Calculated properties

Cs2TiCl6 (No. 225) (pressure: 1.5 GPa) was studied in PBE, where its mean atomic volume equals 29.6 Å³ per atom. Experimentally, Cs2TiCl6 (Fm-3m) at ambient pressure has a volume of 29.64 Å³/atom (diffraction).

LaLuO3 (P3m1) (+0.8% uniaxial strain along [0001]) was studied in PBE+D3(BJ), where its mean atomic volume equals 14.7 Å³ per atom.

Within PBE, NbFeB (No. 189) is found to have a mean atomic volume of 11.0 Å³ per atom. Experimentally, it has a volume of 11.22 Å³/atom (diffraction).

NaBiTi2O6 (No. 146) (under uniaxial strain of -0.8% in the [0001] direction) was studied in PET-MAD-S 1.6 (machine-learned potential), where its mean atomic volume equals 11.7 Å³ per atom.

PtOS (P3m1) was studied in LDA, where its mean atomic volume equals 13.3 Å³ per atom.

La2Y2Lu2O9 (No. 156) (under uniaxial strain of -2.4% in the [0001] direction) was studied in MACE-MPA-0 (machine-learned potential), where its mean atomic volume equals 14.2 Å³ per atom.

Within PBEsol, hexagonal InN is found to have a mean atomic volume of 15.5 Å³ per atom. In the lab, it shows a volume of 15.39 Å³/atom (diffraction).

Ga5AlN6 (No. 8) was studied in PBE, where its mean atomic volume equals 11.6 Å³ per atom.

ordered Cd0.2Zn0.8S0.2Se0.8 (No. 44) was studied in PET-OMat-S (machine-learned potential), where its mean atomic volume equals 24.1 Å³ per atom.

Ta3Ru2 (No. 123) (+1% (100) biaxial strain) was studied in PET-MAD-S 1.6 (machine-learned potential), where its mean atomic volume equals 16.3 Å³ per atom.

Within PBE, NbAl (No. 166) is found to have a mean atomic volume of 17.4 Å³ per atom.

Within PET-MAD-S 1.6 (machine-learned potential), ordered HgS0.8Se0.2 (No. 71) is found to have a mean atomic volume of 21.8 Å³ per atom.

TaTi3Si2Ge2 (Pmmm) (+4.5% uniaxial strain along [010]) was studied in r2SCAN, where its mean atomic volume equals 16.0 Å³ per atom.

Ag (No. 229) was studied in PET-OMat-S (machine-learned potential), where its mean atomic volume equals 17.9 Å³ per atom. Experimentally, Ag (Fm-3m) has a volume of 17.05 Å³/atom (293 K, diffraction).

Within LDA, CaLa2TiO6 (P21/c) is found to have a mean atomic volume of 13.1 Å³ per atom.

Al3ScN4 (P-43m) was studied in SevenNet-l3i5 (machine-learned potential), where its mean atomic volume equals 11.6 Å³ per atom.